Formula  Symmetry  System  experimental value  Theory  Remark  Result
ordered InAs₀.₂₅P₀.₇₅  Pm-3m  +1% uniaxial strain along [110]  -  HSE06  doubtful: the k-mesh, or the interpolation on it, may be too coarse  D(E) averaged from about 0.2 eV below to about 0.2 eV above E_F 0.354 states/eV per atom
AlB₂Mn₂ MAB phase  Cmmm  +1% uniaxial strain along [100]  unstrained AlB2Mn2 (Cmmm): ordered moment 0.71 μB (for Mn, 1.6 K, neutron powder diffraction)  HSE06  -  D(E) averaged from about 0.2 eV below to about 0.2 eV above E_F 0.102 states/eV per atom; near-E_F spin polarization 97.93 %; maximum spin magnetic moment on a single atom 0.625 Bohr magnetons; elastic strain energy 1.254 meV/atom; uniaxial stress (tension positive) 4.537 GPa